DFT results

At the MACE-MPA-0 (machine-learned potential) level, Mg2HgZnS4 [Cm] shows a volume of 21.6 Å³/atom.
According to PET-OMAD-S (machine-learned potential), β-Ge3N4 [P63/m] (+0.5% biaxial strain in the (0001) plane) has a volume of 12.5 Å³/atom.
Measurements on GaN (P63mc) find a volume of 11.52 Å³/atom (diffraction). According to GFN1-xTB (tight binding), rock-salt gallium nitride has a volume of 11.0 Å³/atom.
At the PET-OMat-S+D3(BJ) (machine-learned potential) level, BiCuILu [P3m1, no. 156] shows a volume of 29.2 Å³/atom.
In the lab, LaPO4 (P21/c) shows a volume of 12.66 Å³/atom (diffraction). At the SevenNet-l3i5 (machine-learned potential) level, zircon-type lanthanum phosphate shows a volume of 14.0 Å³/atom.
At the PET-OMat-S (machine-learned potential) level, ordered Cd₀.₆₂₅Hg₀.₃₇₅Te [Pm, no. 6] (ordered, space group Pm, 50% unlike pairs) shows a volume of 36.6 Å³/atom.
According to PBE+D3(BJ), NbS₃SeW [P3m1, no. 156] has a volume of 18.6 Å³/atom.
Experiment gives Mg2SiO4 (Pnma) at ambient pressure a volume of 10.37 Å³/atom (diffraction). According to DFT (PBE), forsterite (magnesium orthosilicate) [Pnma, no. 62] (external pressure of 5 GPa) has a volume of 10.3 Å³/atom.
At the EAM (force field) level, Ni3Au [Imm2] shows a volume of 12.5 Å³/atom.
According to PBE+D3(BJ), Mo₂Se₈TaW [Cm, no. 8] (+1.5% axial strain in the [010] direction) has a volume of 20.3 Å³/atom.
Experiment gives unstrained NiSi (Pnma) a volume of 12.10 Å³/atom (diffraction). According to DFT (PBEsol), MnP-type NiSi [Pnma] (+2% biaxial strain in the (001) plane) has a volume of 12.1 Å³/atom.
According to MEAM (force field), Al₇Co₂Ni₅ [P2/m, no. 10] (-1.2% isotropic strain within the (010) plane) has a volume of 11.8 Å³/atom.
In the lab, unstrained Ni2SiO4 (Fd-3m) shows a volume of 9.30 Å³/atom (296 K, diffraction). According to MACE-MPA-0 (machine-learned potential), γ-nickel orthosilicate (+1.2% isotropic strain within the (111) plane) has a volume of 9.8 Å³/atom.
At the MACE-MPA-0 (machine-learned potential) level, ordered Sn₀.₅Ge₀.₅ [P6₃mc, no. 186] shows a volume of 28.6 Å³/atom.
As measured, unstrained TiFeO3 (R-3) has a volume of 10.53 Å³/atom (diffraction). At the DFT (PBEsol) level, ilmenite TiFeO3 [R-3] (+2% uniaxial strain along [0001]) shows a volume of 10.2 Å³/atom.
Experimentally, Ba2O3Pd (Immm) has a volume of 17.39 Å³/atom (diffraction). At the DFT (PBE) level, Ba₂O₃Pd [Immm, no. 71] shows a volume of 17.8 Å³/atom.
At the MEAM (force field) level, Co₄Cu [Cm, no. 8] (-3% axial strain in the [100] direction) shows a volume of 11.2 Å³/atom.
At the PET-MAD-S 1.6 (machine-learned potential) level, InAlO3 [R32] (-3% biaxial strain in the (0001) plane) shows a volume of 10.2 Å³/atom.
In experiments on unstrained NiCr2O4 (Fd-3m), the volume is 10.24 Å³/atom (302 K, diffraction). According to rigid-ion Morse (force field), NiCr₂O₄ (nickel chromite) [Fd-3m, no. 227] (-1.5% axial strain in the [001] direction) has a volume of 10.5 Å³/atom.
At the PW91 level, ordered PtNiGe₀.₅Si₁.₅ [Pm, no. 6] shows a volume of 14.4 Å³/atom.
According to DFT (PBEsol), ordered Hf₀.₅Ti₀.₅Se₂ [Pc, no. 7] has a volume of 20.9 Å³/atom.
According to optB88-vdW, MgAgN [F-43m] has a volume of 14.3 Å³/atom.
According to DFT (PBEsol), TiSiO₄ (titanium orthosilicate) [P2, no. 3] (+2.25% axial strain in the [010] direction) has a volume of 16.1 Å³/atom.
At the DFT (PBEsol) level, BaSrZrHfO6 [Pmmm] (at 10 GPa) shows a volume of 13.5 Å³/atom.
As measured, unstrained MoN (P63mc) has a volume of 10.01 Å³/atom (diffraction). At the DFT (PBE) level, delta-MoN [P63mc] (+0.5% biaxial strain in the (0001) plane) shows a volume of 10.2 Å³/atom.
As measured, InBr3 (C2/m) at ambient pressure has a volume of 30.33 Å³/atom (diffraction). At the MACE-MPA-0 (machine-learned potential) level, InBr₃ (indium(III) bromide) [P-3m1, no. 164] (external pressure of 12 GPa) shows a volume of 25.5 Å³/atom.
Experiment gives Ga3Nb (I4/mmm) a volume of 15.65 Å³/atom (293 K, diffraction). According to PET-MAD-S 1.6 (machine-learned potential), Ga₃Nb [I4/mmm, no. 139] has a volume of 15.7 Å³/atom.
At the DFT (PBEsol) level, AlLi₂Ru [F-43m, no. 216] shows a volume of 13.1 Å³/atom.
According to DFT (LDA), GaBAs2 [R3m] has a volume of 17.6 Å³/atom.
According to MACE-MPA-0 (machine-learned potential), ordered Sn₀.₇₅Si₀.₂₅O₂ [Cmmm, no. 65] (+1% isotropic strain within the (100) plane) has a volume of 11.5 Å³/atom.
In the lab, ScAlO3 (Pnma) shows a volume of 9.30 Å³/atom (293 K, diffraction). According to rigid-ion Morse (force field), ScAlO₃ (scandium aluminate) [C2/c, no. 15] has a volume of 9.8 Å³/atom.
According to PET-MAD-S 1.6 (machine-learned potential), Sc2InAlN4 [R-3m] (R-3m order with 20% unlike pairs) has a volume of 10.8 Å³/atom.